Tersoff (force field) run on SiGe11 in P3m1, no. 156, +1.5% uniaxial strain along [11-20] finished: volume = 23 Å3/atom
GGA-PBEsol run on TaHfS2Te2, nanosheet, -0.5% biaxial strain in its plane finished: E_vac − E_F = 4.6 eV
PET-MAD-S 1.6 (machine-learned potential) run on TiWO4 in Cmmm, no. 65 finished: compression modulus = 241 GPa
r²SCAN run on BaSrTi2O6 in Amm2, on the lattice of BaCaTi2O6 (remark: doubtful) finished: hole effective mass (harmonic mean over directions) = 1.204 m₀
mBJ run on Sr2TiSnO6 in Fm-3m finished: theoretical direct gap E_g,dir = 3.857 eV
GGA-PBEsol run on Ge3ZrO8 in I-42m, no. 121 finished: volume = 10 Å3/atom
r²SCAN run on Zn2As2O7 in C2/m, no. 12, -2% biaxial strain in the (010) plane finished: theoretical direct gap E_g,dir = 3.252 eV
rev-vdW-DF2 run on GaIn3P2As2 in P-4m2, no. 115 finished: volume = 26 Å3/atom
GGA-PBEsol run on B2NP in R3m, no. 160, +2.4% uniaxial strain along [0001], other dimensions held finished: strain energy E_s = 8.970 meV per atom, uniaxial normal stress (compression negative) = 13.67 GPa
r²SCAN run on Nb4TaN5 in Cm, no. 8, +1.5% biaxial strain in the (001) plane finished: a = 12.79 Å, lattice parameter b = 2.995 Å, c lattice constant = 5.814 Å, theoretical density = 9.327 g/cm³, avg. NN distance r_NN = 2.216 Å, minimum distance from Nb to its nearest neighbors = 2.214 Å
PBE+D3(BJ) run on Sn3S4Se2 in Cm, no. 8, -0.75% biaxial strain in the (001) plane finished: d_max from Se to its first coordination shell = 2.703 Å, ε_⊥ (normal to the (001) plane) = 0.706 %
PET-OMat-S (machine-learned potential) run on CoFeO2 in R-3m, no. 166 (remark: doubtful: it relaxed to a cell whose proportions differ from the given one's by over 8%) finished: total-energy difference E − E(ordered P3m1) = -0.282 meV per atom
GGA-PBEsol run on Ba2TiSnO6 in Fm-3m finished: volume = 13 Å3/atom
GGA-PBEsol run on Ta3HfN4 in P-6m2, no. 187, on the lattice of HfZr3N4 finished: D(E) averaged from about 0.2 eV below to about 0.2 eV above E_F = 0.345 states/eV per atom
r²SCAN run on InAsO4 in P3121 finished: electron effective mass = 0.38 m₀
GGA-PBE run on AlScN2 in R-3m, no. 166 (remark: doubtful: it includes the strain energy of another functional's geometry) finished: total-energy difference E − E(ordered P4/mmm) = -96.01 meV per atom
GGA-PBE run on PbSc2TiO6 in R32 finished: volume = 13 Å3/atom
HSE06@PBE run on In2SeS in P-6m2, no. 187, +1.6% biaxial strain in the (0001) plane, other dimensions held finished: theoretical direct gap E_g,dir = 0.945 eV
GGA-PBE run on Si3P4 in P6_3/m, no. 176 finished: E_form = 0.1 eV/atom
LDA run on alpha-Ti in P63/mmc (remark: without LO-TO splitting) finished: highest Γ-point phonon frequency = 204 1/cm
LDA run on KCrSe2 in R3m, on the lattice of KTiSe2 finished: largest local magnetic moment (spin contribution) = 2.775 μ_B
GGA-PBE run on Au4ScY3 in Im-3m, no. 229 finished: theoretical band gap = 0.0 eV
GGA-PBEsol run on B1 TiC finished: D(E) averaged from about 0.2 eV below to about 0.2 eV above E_F = 0.149 states/eV per atom
PET-OMat-S (machine-learned potential) run on K2PO3F in Pnma, no. 62, +1.2% uniaxial strain along [100] finished: volume = 17 Å3/atom; vs lab value: unstrained K2PO3F (Pnma): volume 16.29 Å³/atom (diffraction)
MACE-MPA-0 (machine-learned potential) run on Pt3CoGe2Si2 in Pm, no. 6 (remark: without LO-TO splitting) finished: highest Γ-point phonon frequency = 396 1/cm
LDA run on AgTl in P4/mmm finished: elastic stiffness constant C33 = 78.82 GPa, elastic stiffness constant C44 = 3.99 GPa, ν_VRH = 0.471, longitudinal sound speed in the polycrystalline material = 2.460 km/s, shear sound speed (polycrystalline) = 0.576 km/s, Debye temperature Θ_D from the average sound velocity = 71.39 K
GGA-PBEsol run on CoVGe in P6_3/mmc, no. 194 (remark: without LO-TO splitting) finished: highest Γ-point phonon frequency = 303 1/cm
MACE-MPA-0 (machine-learned potential) run on Zn3Na2Te4 in P-43m, no. 215, +0.5% biaxial strain in the (111) plane finished: volume = 32 Å3/atom
GGA-PBE run on TaAlBa2O6 in P4/mmm, no. 123 finished: volume = 13 Å3/atom
PET-OMat-S (machine-learned potential) run on AlInZn3O6 in R3m, no. 160, -0.5% biaxial strain in the (0001) plane finished: volume = 12 Å3/atom
GGA-PBEsol run on PbSi4C5 in I-4, no. 82 finished: compression modulus = 194 GPa
HSE run on SnZrS2Se2, nanosheet finished: IP = 6.2 eV